| Compound | Symmetry | measured | Functional | Remark | Magnetic moment [μB/atom] |
|---|---|---|---|---|---|
| B2 YRh | Pm-3m | - | r²SCAN+rVV10 | - | 0.00 |
| ordered Mg0.4Cd0.6Se | Cmc2_1, No. 36 | - | r²SCAN+rVV10 | - | 0.00 |
| AuSi | P63/mmc | - | DFT-r2SCAN | - | 0.00 |
| Lu3In5O12 | Ia-3d, No. 230 | - | DFT-r2SCAN | - | 0.00 |
| LaCo5Ge3 | Pnma, No. 62 | - | DFT-r2SCAN | - | 0.00 |
| RaSrTi2O6 | P4/mmm, No. 123 | - | r²SCANh | - | 0.00 |
| IrSbS | Pca2_1, No. 29 | - | rev-vdW-DF2 | - | 0.00 |
| SrLaMnSbO6 | Pc, No. 7 | - | DFT-r2SCAN | - | 0.00 |
| B19 TiPd | Pmma, No. 51 | - | DFT-r2SCAN | the magnetic order is undecided | 0.00 |
| Cu9(PO4)8 | P-1, No. 2 | - | r²SCAN+U | the magnetic order is undecided | 0.06 |
| Fe5GaGe2 | I4/mmm, No. 139 | - | DFT-r2SCAN | - | 1.68 |
| HoCoGe | Pnma, No. 62 | saturation moment per atom 2.833 μB (polycrystal, 5 K, SQUID magnetization at 5 T) | DFT-r2SCAN | 4f moments left out | 0.00 |
| MgNiGe2O6 | R3 | - | DFT-r2SCAN | the magnetic order is undecided | 0.20 |
| Mg2RuSn | P6_3/mmc, No. 194 | - | DFT-r2SCAN | - | 0.00 |
| Sc2CoGa8 | P4/mmm | - | DFT-r2SCAN | - | 0.00 |
| Hf3AsN | Cmcm, No. 63 | - | DFT-r2SCAN | - | 0.00 |